Computed values

Experimentally, CoTiO3 (R-3) has an electronic permittivity of 4.08 (ilmenite, single crystal, along c, 300 K, far-infrared reflectivity fit).
Task: estimate the PBE+U result for CoTiO3 in R-3.
Answer: clamped-ion dielectric permittivity ε(∞) 6.23

Task: estimate the B3LYP result for tetragonal Ba₂TbNbO₆ in I4/m.
Answer: clamped-ion dielectric permittivity ε(∞) 4.19

Task: estimate the LDA result for tetragonal MgTa₂O₆ in P4₂/mnm.
Answer: clamped-ion dielectric permittivity ε(∞) 5.16

In the lab, ZnSe (F-43m) shows an electronic permittivity of 5.7.
Q: What does r2SCAN give for zinc-blende ZnSe in F-43m (using the r2SCAN-rVV10 relaxed structure)?
A: The clamped-ion dielectric permittivity ε(∞) is 6.39.

In the lab, Al2O3 (R-3c) shows an electronic permittivity of 3.1 (single crystal, 300 K).
Q: What does PBE give for α-Al₂O₃ in R-3c?
A: The clamped-ion dielectric permittivity ε(∞) is 3.27.

Q: What does r2SCAN give for barite-type SrSO₄?
A: The clamped-ion dielectric permittivity ε(∞) is 2.68.

Q: What does PBE+D3 give for Bi2ZnB2O7 in Pba2?
A: The clamped-ion dielectric permittivity ε(∞) is 4.64.

In experiments on SnS (Pnma), the electronic permittivity is 14 (single crystal, along c, 300 K, oscillator fit to polarised far-infrared reflectivity).
Q: What does r2SCAN0 give for alpha-SnS in Pnma?
A: The clamped-ion dielectric permittivity ε(∞) is 9.39.

Task: estimate the HSE06 result for 6H-perovskite Ba₃MgSb₂O₉.
Answer: clamped-ion dielectric permittivity ε(∞) 3.55

Measurements on KI (Fm-3m) find an electronic permittivity of 2.7 (cubic).
Q: What does PBEsol give for KI in Fm-3m?
A: The clamped-ion dielectric permittivity ε(∞) is 2.95.

In the lab, InBr (Cmcm) shows an electronic permittivity of 6.5.
Q: What does HSE06 give for orthorhombic InBr in Cmcm (using the r2SCAN-rVV10 relaxed structure) (remark: on the structure from r²SCAN+rVV10)?
A: The clamped-ion dielectric permittivity ε(∞) is 7.14.

Task: estimate the r2SCAN+D3 result for orthorhombic Na₂W₂O₇ in Cmce.
Answer: clamped-ion dielectric permittivity ε(∞) 3.13